Simulation summary

r2SCAN+D3(BJ)-ATM predicts that CsKWO2F4 (space group Cm) has a ⟨ε∞⟩ of 2.444 and a directionally averaged long-wavelength refractive index of 1.563.
r2SCAN gives Mg2Li (space group C2/c) a heat of formation of -0.03 eV atom⁻¹.
AM05 predicts that hexagonal-diamond germanium (remark: without LO-TO splitting) has a highest optical phonon frequency at Γ of 288 1/cm. Experiment gives Ge (P63/mmc) a highest zone-centre phonon of 299 cm⁻¹ (4-layer polytype, powder, Raman).
AM05 predicts that W2Nb (space group Cmmm) has a volume of 16.1 Å³ per atom.
r2SCAN+SOC predicts that TiZrGe (space group I4/mmm) (remark: doubtful: it includes the strain energy of another functional's geometry) has a heat of formation of -0.52 eV atom⁻¹.
r2SCAN predicts that Ba2MgB2O6 (space group R-3m) (remark: without LO-TO splitting) has a highest optical phonon frequency at Γ of 1216 1/cm.
MS-B86bl predicts that AuPSeS (space group P1) (remark: doubtful: it includes the strain energy of another functional's geometry) has a heat of formation of 0.00 eV atom⁻¹.
HSE06 gives Sr2ZrPdO6 (space group Fm-3m) (remark: doubtful) an electron effective mass m* of 0.39 m0.